monoclinic Sc2O3 (C2/m), temperature: 300
functional: Boltzmann equation in PET-MAD, on a structure that the potential relaxed and DFT didn't
MLIP-BTE fraction of phonon thermal conductivity arising from intermode tunneling at room temperature: 6.00 %
4ph share of the total scattering rate of heat-carrying phonons at room temperature (phonon BTE with an ML potential): 7.0 %
phonon mean free path at 50% cumulative lattice thermal conductivity at room temperature (BTE, machine-learning potential): 17.3 nm
BTE-calculated a-axis lattice thermal conductivity κL at room temperature using a machine learning potential (MLP): 8.39 W m⁻¹ K⁻¹
MLIP-BTE κl ∥ b at room temperature: 11.32 W m⁻¹ K⁻¹
c-axis lattice thermal conductivity at room temperature from the Boltzmann transport equation with a machine-learned potential: 6.96 W m⁻¹ K⁻¹
lab value: Sc2O3 (Ia-3): thermal conductivity = 17 W/(m K) (polycrystal, 300 K); Sc2O3 (cubic, Ia-3): thermal conductivity = 18 W/(m K)

tetragonal ordered Mg0.5Zn0.5O (P-4m2), temperature: 300, grain: 20
functional: Boltzmann equation in PET-MAD, on a structure that the potential relaxed and DFT didn't
MLIP-BTE fraction of phonon thermal conductivity arising from intermode tunneling at room temperature: 0.34 %
4ph share of the total scattering rate of heat-carrying phonons at room temperature (phonon BTE with an ML potential): 5.9 %
phonon mean free path at 50% cumulative lattice thermal conductivity at room temperature (BTE, machine-learning potential): 73.1 nm
BTE-calculated a-axis lattice thermal conductivity κL at room temperature using a machine learning potential (MLP): 43.64 W m⁻¹ K⁻¹
MLIP-BTE κl ∥ b at room temperature: 43.64 W m⁻¹ K⁻¹
c-axis lattice thermal conductivity at room temperature from the Boltzmann transport equation with a machine-learned potential: 31.29 W m⁻¹ K⁻¹

monoclinic Cu2Y4O7 (C2/m), temperature: 300
functional: Boltzmann equation in PET-OMat, on a structure that the potential relaxed and DFT didn't
MLIP-BTE fraction of phonon thermal conductivity arising from intermode tunneling at room temperature: 8.41 %
4ph share of the total scattering rate of heat-carrying phonons at room temperature (phonon BTE with an ML potential): 5.9 %
phonon mean free path at 50% cumulative lattice thermal conductivity at room temperature (BTE, machine-learning potential): 63.2 nm
BTE-calculated a-axis lattice thermal conductivity κL at room temperature using a machine learning potential (MLP): 5.25 W m⁻¹ K⁻¹
MLIP-BTE κl ∥ b at room temperature: 5.02 W m⁻¹ K⁻¹
c-axis lattice thermal conductivity at room temperature from the Boltzmann transport equation with a machine-learned potential: 5.67 W m⁻¹ K⁻¹

B3 BeS, temperature: 300, grain: 20
functional: Boltzmann equation in PET-MAD, on a structure that the potential relaxed and DFT didn't
MLIP-BTE fraction of phonon thermal conductivity arising from intermode tunneling at room temperature: 0.62 %
4ph share of the total scattering rate of heat-carrying phonons at room temperature (phonon BTE with an ML potential): 5.6 %
phonon mean free path at 50% cumulative lattice thermal conductivity at room temperature (BTE, machine-learning potential): 203.1 nm
BTE-calculated a-axis lattice thermal conductivity κL at room temperature using a machine learning potential (MLP): 162.87 W m⁻¹ K⁻¹
MLIP-BTE κl ∥ b at room temperature: 162.87 W m⁻¹ K⁻¹
c-axis lattice thermal conductivity at room temperature from the Boltzmann transport equation with a machine-learned potential: 162.87 W m⁻¹ K⁻¹

orthorhombic CdTlAsSe3 (Pmn21), temperature: 300
functional: Boltzmann equation in PET-MAD, on a structure that the potential relaxed and DFT didn't
MLIP-BTE fraction of phonon thermal conductivity arising from intermode tunneling at room temperature: 48.77 %
4ph share of the total scattering rate of heat-carrying phonons at room temperature (phonon BTE with an ML potential): 18.4 %
phonon mean free path at 50% cumulative lattice thermal conductivity at room temperature (BTE, machine-learning potential): 8.1 nm
BTE-calculated a-axis lattice thermal conductivity κL at room temperature using a machine learning potential (MLP): 0.29 W m⁻¹ K⁻¹
MLIP-BTE κl ∥ b at room temperature: 0.22 W m⁻¹ K⁻¹
c-axis lattice thermal conductivity at room temperature from the Boltzmann transport equation with a machine-learned potential: 0.29 W m⁻¹ K⁻¹

tetragonal AlCuTe2 (I-42d), temperature: 300
functional: Boltzmann equation in PET-MAD, on a structure that the potential relaxed and DFT didn't
MLIP-BTE fraction of phonon thermal conductivity arising from intermode tunneling at room temperature: 1.11 %
4ph share of the total scattering rate of heat-carrying phonons at room temperature (phonon BTE with an ML potential): 16.7 %
phonon mean free path at 50% cumulative lattice thermal conductivity at room temperature (BTE, machine-learning potential): 199.4 nm
BTE-calculated a-axis lattice thermal conductivity κL at room temperature using a machine learning potential (MLP): 10.74 W m⁻¹ K⁻¹
MLIP-BTE κl ∥ b at room temperature: 10.74 W m⁻¹ K⁻¹
c-axis lattice thermal conductivity at room temperature from the Boltzmann transport equation with a machine-learned potential: 10.27 W m⁻¹ K⁻¹
lab value: thermal conductivity = 0.032 W/(cm K) (chalcopyrite)

orthorhombic Ga2Ru (Fddd), temperature: 300, grain: 50
functional: Boltzmann equation in PET-MAD, on a structure that the potential relaxed and DFT didn't
MLIP-BTE fraction of phonon thermal conductivity arising from intermode tunneling at room temperature: 4.58 %
4ph share of the total scattering rate of heat-carrying phonons at room temperature (phonon BTE with an ML potential): 7.4 %
phonon mean free path at 50% cumulative lattice thermal conductivity at room temperature (BTE, machine-learning potential): 14.6 nm
BTE-calculated a-axis lattice thermal conductivity κL at room temperature using a machine learning potential (MLP): 5.05 W m⁻¹ K⁻¹
MLIP-BTE κl ∥ b at room temperature: 5.82 W m⁻¹ K⁻¹
c-axis lattice thermal conductivity at room temperature from the Boltzmann transport equation with a machine-learned potential: 7.89 W m⁻¹ K⁻¹
lab value: thermal conductivity = 7 W/(m K) (polycrystal, 95% dense, 295 K, laser flash)

tetragonal ordered BeTe0.5Se0.5 (P-4m2), temperature: 300
functional: Boltzmann equation in PET-MAD, on a structure that the potential relaxed and DFT didn't
MLIP-BTE fraction of phonon thermal conductivity arising from intermode tunneling at room temperature: 0.40 %
4ph share of the total scattering rate of heat-carrying phonons at room temperature (phonon BTE with an ML potential): 6.6 %
phonon mean free path at 50% cumulative lattice thermal conductivity at room temperature (BTE, machine-learning potential): 126.6 nm
BTE-calculated a-axis lattice thermal conductivity κL at room temperature using a machine learning potential (MLP): 44.28 W m⁻¹ K⁻¹
MLIP-BTE κl ∥ b at room temperature: 44.28 W m⁻¹ K⁻¹
c-axis lattice thermal conductivity at room temperature from the Boltzmann transport equation with a machine-learned potential: 23.04 W m⁻¹ K⁻¹

AgBaCuSiTe4 (I-4), temperature: 300
functional: Boltzmann equation in PET-MAD, on a structure that the potential relaxed and DFT didn't
MLIP-BTE fraction of phonon thermal conductivity arising from intermode tunneling at room temperature: 30.59 %
4ph share of the total scattering rate of heat-carrying phonons at room temperature (phonon BTE with an ML potential): 17.9 %
phonon mean free path at 50% cumulative lattice thermal conductivity at room temperature (BTE, machine-learning potential): 7.6 nm
BTE-calculated a-axis lattice thermal conductivity κL at room temperature using a machine learning potential (MLP): 0.66 W m⁻¹ K⁻¹
MLIP-BTE κl ∥ b at room temperature: 0.66 W m⁻¹ K⁻¹
c-axis lattice thermal conductivity at room temperature from the Boltzmann transport equation with a machine-learned potential: 0.36 W m⁻¹ K⁻¹

TiSn3O8 (C2/m), temperature: 300
functional: Boltzmann equation in PET-MAD, on a structure that the potential relaxed and DFT didn't
MLIP-BTE fraction of phonon thermal conductivity arising from intermode tunneling at room temperature: 2.00 %
4ph share of the total scattering rate of heat-carrying phonons at room temperature (phonon BTE with an ML potential): 4.0 %
phonon mean free path at 50% cumulative lattice thermal conductivity at room temperature (BTE, machine-learning potential): 58.6 nm
BTE-calculated a-axis lattice thermal conductivity κL at room temperature using a machine learning potential (MLP): 18.50 W m⁻¹ K⁻¹
MLIP-BTE κl ∥ b at room temperature: 24.54 W m⁻¹ K⁻¹
c-axis lattice thermal conductivity at room temperature from the Boltzmann transport equation with a machine-learned potential: 18.03 W m⁻¹ K⁻¹

tetragonal SnZnP2 (P-4m2), temperature: 300, grain: 20
functional: Boltzmann equation in PET-MAD, on a structure that the potential relaxed and DFT didn't
MLIP-BTE fraction of phonon thermal conductivity arising from intermode tunneling at room temperature: 0.06 %
4ph share of the total scattering rate of heat-carrying phonons at room temperature (phonon BTE with an ML potential): 17.4 %
phonon mean free path at 50% cumulative lattice thermal conductivity at room temperature (BTE, machine-learning potential): 370.5 nm
BTE-calculated a-axis lattice thermal conductivity κL at room temperature using a machine learning potential (MLP): 45.16 W m⁻¹ K⁻¹
MLIP-BTE κl ∥ b at room temperature: 45.16 W m⁻¹ K⁻¹
c-axis lattice thermal conductivity at room temperature from the Boltzmann transport equation with a machine-learned potential: 41.24 W m⁻¹ K⁻¹
lab value: SnZnP2 (I-42d): thermal conductivity = 4.2 W/(m K) (polycrystal, 300 K, flash thermal diffusivity)

orthorhombic Al2BeGeN4 (Pmn21), temperature: 300
functional: Boltzmann equation in PET-MAD, on a structure that the potential relaxed and DFT didn't
MLIP-BTE fraction of phonon thermal conductivity arising from intermode tunneling at room temperature: 0.25 %
4ph share of the total scattering rate of heat-carrying phonons at room temperature (phonon BTE with an ML potential): 1.3 %
phonon mean free path at 50% cumulative lattice thermal conductivity at room temperature (BTE, machine-learning potential): 234.6 nm
BTE-calculated a-axis lattice thermal conductivity κL at room temperature using a machine learning potential (MLP): 75.74 W m⁻¹ K⁻¹
MLIP-BTE κl ∥ b at room temperature: 73.62 W m⁻¹ K⁻¹
c-axis lattice thermal conductivity at room temperature from the Boltzmann transport equation with a machine-learned potential: 64.44 W m⁻¹ K⁻¹

Mg3CdPo4 (P-43m), temperature: 300
functional: Boltzmann equation in PET-MAD, on a structure that the potential relaxed and DFT didn't
MLIP-BTE fraction of phonon thermal conductivity arising from intermode tunneling at room temperature: 1.59 %
4ph share of the total scattering rate of heat-carrying phonons at room temperature (phonon BTE with an ML potential): 19.9 %
phonon mean free path at 50% cumulative lattice thermal conductivity at room temperature (BTE, machine-learning potential): 267.5 nm
BTE-calculated a-axis lattice thermal conductivity κL at room temperature using a machine learning potential (MLP): 6.32 W m⁻¹ K⁻¹
MLIP-BTE κl ∥ b at room temperature: 6.32 W m⁻¹ K⁻¹
c-axis lattice thermal conductivity at room temperature from the Boltzmann transport equation with a machine-learned potential: 6.32 W m⁻¹ K⁻¹

rhombohedral MoLu6O12 (R-3), temperature: 300
functional: Boltzmann equation in PET-MAD, on a structure that the potential relaxed and DFT didn't
MLIP-BTE fraction of phonon thermal conductivity arising from intermode tunneling at room temperature: 16.91 %
4ph share of the total scattering rate of heat-carrying phonons at room temperature (phonon BTE with an ML potential): 10.3 %
phonon mean free path at 50% cumulative lattice thermal conductivity at room temperature (BTE, machine-learning potential): 20.3 nm
BTE-calculated a-axis lattice thermal conductivity κL at room temperature using a machine learning potential (MLP): 2.55 W m⁻¹ K⁻¹
MLIP-BTE κl ∥ b at room temperature: 2.55 W m⁻¹ K⁻¹
c-axis lattice thermal conductivity at room temperature from the Boltzmann transport equation with a machine-learned potential: 3.88 W m⁻¹ K⁻¹

trigonal InBeAsTe (P3m1), temperature: 300
functional: Boltzmann equation in PET-MAD, on a structure that the potential relaxed and DFT didn't
MLIP-BTE fraction of phonon thermal conductivity arising from intermode tunneling at room temperature: 0.15 %
4ph share of the total scattering rate of heat-carrying phonons at room temperature (phonon BTE with an ML potential): 11.3 %
phonon mean free path at 50% cumulative lattice thermal conductivity at room temperature (BTE, machine-learning potential): 149.2 nm
BTE-calculated a-axis lattice thermal conductivity κL at room temperature using a machine learning potential (MLP): 19.33 W m⁻¹ K⁻¹
MLIP-BTE κl ∥ b at room temperature: 19.33 W m⁻¹ K⁻¹
c-axis lattice thermal conductivity at room temperature from the Boltzmann transport equation with a machine-learned potential: 13.78 W m⁻¹ K⁻¹

orthorhombic ZnSr2Sb2 (Cmc21), temperature: 300
functional: Boltzmann equation in PET-MAD, on a structure that the potential relaxed and DFT didn't
MLIP-BTE fraction of phonon thermal conductivity arising from intermode tunneling at room temperature: 16.41 %
4ph share of the total scattering rate of heat-carrying phonons at room temperature (phonon BTE with an ML potential): 7.7 %
phonon mean free path at 50% cumulative lattice thermal conductivity at room temperature (BTE, machine-learning potential): 10.3 nm
BTE-calculated a-axis lattice thermal conductivity κL at room temperature using a machine learning potential (MLP): 1.47 W m⁻¹ K⁻¹
MLIP-BTE κl ∥ b at room temperature: 0.71 W m⁻¹ K⁻¹
c-axis lattice thermal conductivity at room temperature from the Boltzmann transport equation with a machine-learned potential: 0.98 W m⁻¹ K⁻¹
lab value: ZnSr2Sb2 (P63/mmc): thermal conductivity = 0.63 W/(m K) (polycrystal, 280 K, less the electrons' part, PPMS four-probe thermal transport)

orthorhombic PtNiNa4O4 (Pmmm), temperature: 300
functional: Boltzmann equation in PET-MAD, on a structure that the potential relaxed and DFT didn't
MLIP-BTE fraction of phonon thermal conductivity arising from intermode tunneling at room temperature: 2.12 %
4ph share of the total scattering rate of heat-carrying phonons at room temperature (phonon BTE with an ML potential): 9.7 %
phonon mean free path at 50% cumulative lattice thermal conductivity at room temperature (BTE, machine-learning potential): 25.0 nm
BTE-calculated a-axis lattice thermal conductivity κL at room temperature using a machine learning potential (MLP): 7.63 W m⁻¹ K⁻¹
MLIP-BTE κl ∥ b at room temperature: 28.61 W m⁻¹ K⁻¹
c-axis lattice thermal conductivity at room temperature from the Boltzmann transport equation with a machine-learned potential: 2.79 W m⁻¹ K⁻¹

rhombohedral Ga2CaGe2As2 (R-3m), temperature: 300
functional: Boltzmann equation in PET-MAD, on a structure that the potential relaxed and DFT didn't
MLIP-BTE fraction of phonon thermal conductivity arising from intermode tunneling at room temperature: 2.06 %
4ph share of the total scattering rate of heat-carrying phonons at room temperature (phonon BTE with an ML potential): 6.0 %
phonon mean free path at 50% cumulative lattice thermal conductivity at room temperature (BTE, machine-learning potential): 38.4 nm
BTE-calculated a-axis lattice thermal conductivity κL at room temperature using a machine learning potential (MLP): 9.99 W m⁻¹ K⁻¹
MLIP-BTE κl ∥ b at room temperature: 9.99 W m⁻¹ K⁻¹
c-axis lattice thermal conductivity at room temperature from the Boltzmann transport equation with a machine-learned potential: 7.37 W m⁻¹ K⁻¹

RbBa3Ce3PaAs8 (R-3m), temperature: 300
functional: Boltzmann equation in PET-OMat, on a structure that the potential relaxed and DFT didn't
MLIP-BTE fraction of phonon thermal conductivity arising from intermode tunneling at room temperature: 4.86 %
4ph share of the total scattering rate of heat-carrying phonons at room temperature (phonon BTE with an ML potential): 7.6 %
phonon mean free path at 50% cumulative lattice thermal conductivity at room temperature (BTE, machine-learning potential): 31.1 nm
BTE-calculated a-axis lattice thermal conductivity κL at room temperature using a machine learning potential (MLP): 3.21 W m⁻¹ K⁻¹
MLIP-BTE κl ∥ b at room temperature: 3.21 W m⁻¹ K⁻¹
c-axis lattice thermal conductivity at room temperature from the Boltzmann transport equation with a machine-learned potential: 4.41 W m⁻¹ K⁻¹

hexagonal Pt3B2S6 (P6/m), temperature: 300
functional: Boltzmann equation in PET-MAD, on a structure that the potential relaxed and DFT didn't
MLIP-BTE fraction of phonon thermal conductivity arising from intermode tunneling at room temperature: 0.51 %
4ph share of the total scattering rate of heat-carrying phonons at room temperature (phonon BTE with an ML potential): 9.4 %
phonon mean free path at 50% cumulative lattice thermal conductivity at room temperature (BTE, machine-learning potential): 77.0 nm
BTE-calculated a-axis lattice thermal conductivity κL at room temperature using a machine learning potential (MLP): 2.29 W m⁻¹ K⁻¹
MLIP-BTE κl ∥ b at room temperature: 2.29 W m⁻¹ K⁻¹
c-axis lattice thermal conductivity at room temperature from the Boltzmann transport equation with a machine-learned potential: 39.99 W m⁻¹ K⁻¹

tetragonal MgP2 (I4122), temperature: 300
functional: Boltzmann equation in PET-MAD, on a structure that the potential relaxed and DFT didn't
MLIP-BTE fraction of phonon thermal conductivity arising from intermode tunneling at room temperature: 1.02 %
4ph share of the total scattering rate of heat-carrying phonons at room temperature (phonon BTE with an ML potential): 7.7 %
phonon mean free path at 50% cumulative lattice thermal conductivity at room temperature (BTE, machine-learning potential): 53.8 nm
BTE-calculated a-axis lattice thermal conductivity κL at room temperature using a machine learning potential (MLP): 8.58 W m⁻¹ K⁻¹
MLIP-BTE κl ∥ b at room temperature: 8.58 W m⁻¹ K⁻¹
c-axis lattice thermal conductivity at room temperature from the Boltzmann transport equation with a machine-learned potential: 15.04 W m⁻¹ K⁻¹

Ba2YAsO6 (Fm-3m), temperature: 300
functional: Boltzmann equation in PET-MAD, on a structure that the potential relaxed and DFT didn't
MLIP-BTE fraction of phonon thermal conductivity arising from intermode tunneling at room temperature: 2.28 %
4ph share of the total scattering rate of heat-carrying phonons at room temperature (phonon BTE with an ML potential): 7.7 %
phonon mean free path at 50% cumulative lattice thermal conductivity at room temperature (BTE, machine-learning potential): 34.2 nm
BTE-calculated a-axis lattice thermal conductivity κL at room temperature using a machine learning potential (MLP): 10.51 W m⁻¹ K⁻¹
MLIP-BTE κl ∥ b at room temperature: 10.51 W m⁻¹ K⁻¹
c-axis lattice thermal conductivity at room temperature from the Boltzmann transport equation with a machine-learned potential: 10.51 W m⁻¹ K⁻¹

rhombohedral LaKTe2 (R-3m), temperature: 300
functional: Boltzmann equation in PET-MAD, on a structure that the potential relaxed and DFT didn't
MLIP-BTE fraction of phonon thermal conductivity arising from intermode tunneling at room temperature: 2.88 %
4ph share of the total scattering rate of heat-carrying phonons at room temperature (phonon BTE with an ML potential): 15.7 %
phonon mean free path at 50% cumulative lattice thermal conductivity at room temperature (BTE, machine-learning potential): 19.4 nm
BTE-calculated a-axis lattice thermal conductivity κL at room temperature using a machine learning potential (MLP): 2.87 W m⁻¹ K⁻¹
MLIP-BTE κl ∥ b at room temperature: 2.87 W m⁻¹ K⁻¹
c-axis lattice thermal conductivity at room temperature from the Boltzmann transport equation with a machine-learned potential: 1.41 W m⁻¹ K⁻¹

tetragonal SnCdAg2Se4 (I-4), temperature: 300
functional: Boltzmann equation in PET-MAD, on a structure that the potential relaxed and DFT didn't
MLIP-BTE fraction of phonon thermal conductivity arising from intermode tunneling at room temperature: 28.70 %
4ph share of the total scattering rate of heat-carrying phonons at room temperature (phonon BTE with an ML potential): 39.0 %
phonon mean free path at 50% cumulative lattice thermal conductivity at room temperature (BTE, machine-learning potential): 3.9 nm
BTE-calculated a-axis lattice thermal conductivity κL at room temperature using a machine learning potential (MLP): 0.43 W m⁻¹ K⁻¹
MLIP-BTE κl ∥ b at room temperature: 0.43 W m⁻¹ K⁻¹
c-axis lattice thermal conductivity at room temperature from the Boltzmann transport equation with a machine-learned potential: 0.40 W m⁻¹ K⁻¹